With DFT-PBEsol, we obtain for Mn$_2$CoCuAl$_4$ (Pmmm, orthorhombic) a lattice constant a of 2.794 Å, a lattice constant b of 5.573 Å, a lattice constant c of 6.325 Å, a density of 5.737 g/cm³, a mean distance to the nearest neighbour of 2.502 Å and a mean distance from Cu to its 12 nearest neighbours of 2.611 Å.

Calculations on the (010) ordered Mg$_{1.5}$Zn$_{0.5}$In surface (P$\bar{6}$2m, hexagonal) (19.9 Å film) with DFT-PBE yield a surface energy of 0.56 J/m².

With DFT-PBE, we obtain for the Vac$_{Mg}$ (q = 0) defect in MgNiO$_2$ (R$\bar{3}$m, rhombohedral) (28-atom cell) a mean outward shift of the defect site's first shell of neighbours of 0.186 Å and a largest shift of a host atom of 0.195 Å.

Calculations on Ge substituting for Al in Zr10Al3Sb3 (P-62m) (1 in 6) with DFT-PBE yield a lattice constant a of 8.363 Å, a lattice constant c of 5.722 Å, a mean distance from the doped site to its 11 nearest neighbours of 3.037 Å and a change in volume per atom of -0.398 %.

With DFT-r2SCAN, we obtain for Hf2CO (R-3m) a formation energy of -1.92 eV per atom.

With DFT-r2SCAN, we obtain for the (100) surface of Pd2GeSi (Pmn21) (5.2 Å film) a density of states within about 0.2 eV of the Fermi level of 0.368 states/eV per atom.

With DFT-PBEsol, we obtain for Na5LiCl4Br2 (C2) a volume of 22.4 Å³ per atom.

With DFT-PBEsol, we obtain for the (100) surface of HgLiTe (Pnma) (15.7 Å film) (remark: doubtful: the cells may differ in a second way, such as a distortion that only some of them made, so their differences needn't come from the stated change) a work function of 4.84 eV.

Calculations on ZnSnP2 (Fdd2) with DFT-PBEsol yield a theoretical band gap of 0.81 eV. In experiments on ZnSnP2 (chalcopyrite, I-42d), the band gap is 1.45 eV.

With PBE+D3(BJ), we obtain for the Ti$_{Bi}$ defect (next to 1 Se and 5 Te) in Bi$_3$SbSeTe$_5$ (P1, triclinic) (1 in 9) a lattice constant a of 4.310 Å, a lattice constant b of 7.409 Å, a lattice constant c of 10.26 Å, a mean distance from the doped site to its 6 nearest neighbours of 2.814 Å and a change in volume per atom of -2.326 %.

Calculations on Si3GeSn2 (I-4m2) with GLLB-SC yield a hole mass (harmonic mean over directions) of 0.118 m_e.

Calculations on the (100) surface of θ-Al2O3 (C2/m) (5.7 Å film) with DFT-PBE (remark: doubtful: it includes the strain energy of another functional's geometry) yield a surface energy of 0.54 J/m². In the lab, Al2O3 (phase not stated) shows a mean surface energy of 0.905 J/m² (face).

Calculations on the (010) ordered W$_{0.5}$Mo$_{0.5}$ surface (Cmmm, orthorhombic) (11.1 Å film) with RPBE yield a work function of 4.45 eV.

With DFT-PBE, we obtain for RuFe$_2$Ni (P4/mmm, tetragonal) a formation energy of 0.13 eV per atom.

With PET-OMat-S (machine-learned potential), we obtain for Ti2HgSn (Pmmm) a shear modulus (Hill average) of 35.75 GPa, a Young's modulus (Hill average) of 95.91 GPa, a Poisson's ratio (Hill average) of 0.341, a longitudinal speed of sound in a polycrystal of 4.051 km/s, a transverse speed of sound in a polycrystal of 1.988 km/s and an elastic Debye temperature of 248.9 K.

With DFT-HSE06, we obtain for HfSn3O8 (Pmmm) a theoretical widest gap near the Fermi level of 2.956 eV and a theoretical gap between filled and empty levels of 2.956 eV.

Calculations on a neutral B-on-As antisite (site 2 of 3) in GaB3As3Sb (Pmm2) (32-atom cell, from the pure elements) with DFT-PBEsol yield a formation energy of 0.89 eV.

Calculations on a two-dimensional (2D) nanosheet of ordered GaTeCl$_{0.5}$I$_{0.5}$ (P2/m, monoclinic) (4 layers) with DFT (LDA) yield an electron affinity of 4.43 eV.

Calculations on the N$_{O}$ defect (site 2 of 4) in monoclinic rubidium tantalate (8.33% N) with HSE06@PBE yield a theoretical widest gap near the Fermi level of 2.356 eV, a theoretical gap between filled and empty levels of 2.013 eV, a net spin moment of the cell of 1 μB and a largest spin moment on one atom of 0.252 μB.

With DFT-r2SCAN, we obtain for a two-dimensional (2D) nanosheet of tetradymite (Bi$_2$Te$_2$S) (2 layers) an ionization energy of 5.42 eV.

With WC, we obtain for a neutral Zn vacancy (site 2 of 2) in MgZn2O3 (C2/m) (24-atom cell) a theoretical widest gap near the Fermi level of 1.992 eV and a theoretical gap between filled and empty levels of 0.000 eV. Experiment gives MgZn2O3 (alloy, P63mc) a band gap of 3.99 eV (film, optical transmission).

With DFT (LDA), we obtain for the (001) tetragonal scheelite KO$_4$I surface (9.7 Å film) (remark: doubtful: it includes the strain energy of another functional's geometry) a surface energy of 0.26 J/m².

With DFT-PBEsol, we obtain for the (0001) Co$_3$Si surface (P6$_3$/mmc, hexagonal) (7.9 Å film) a theoretical band gap of 0.00 eV. When bulk Co3Si (phase not stated) is measured, the band gap is 0 eV (metallic, no gap).

Calculations on the (0001) Fe$_4$Co surface (R$\bar{3}$m, rhombohedral) (8.2 Å film) with SevenNet-l3i5 (machine-learned potential) yield a surface energy of 2.37 J/m².